| Formula | Symmetry | observed | Theory | Average volume per atom [Å^3/atom] |
|---|---|---|---|---|
| monoclinic Br6Ca2Hg | No. 12 | - | MACE-MPA-0+D3(BJ) (machine-learned potential) | 31 |
| orthorhombic tungsten disilicide | No. 63 | WSi2 (I4/mmm): volume 13.48 Å³/atom (diffraction) | GGA-PBEsol | 14 |
| monoclinic Mo5NbW | No. 6 | - | GGA-PBEsol | 16 |
| BaLaAl2O6 | P4/mmm | - | SevenNet-l3i5 (machine-learned potential) | 12 |
| Pt10NiPd | Cm | - | GGA-PBEsol | 15 |
| Ag2CdSiS2Se2 | Fmm2 | - | HSE | 24 |
| trigonal IO6RhSr | No. 149 | - | GGA-PBEsol | 14 |
| cubic americium phosphide | No. 225 | volume 23.29 Å³/atom (diffraction) | GGA-PBEsol | 22 |
| MoVPtWSe8 | P2 | - | rev-vdW-DF2 | 21 |
| tetragonal Co5Ga4Mg | No. 123 | - | GGA-PBEsol | 12 |
| monoclinic ordered PdTeSe0.5S0.5 | No. 4 | - | GGA-PBEsol | 22 |
| U2Ni2Sn | P4/mbm | - | PET-OMat-S (machine-learned potential) | 19 |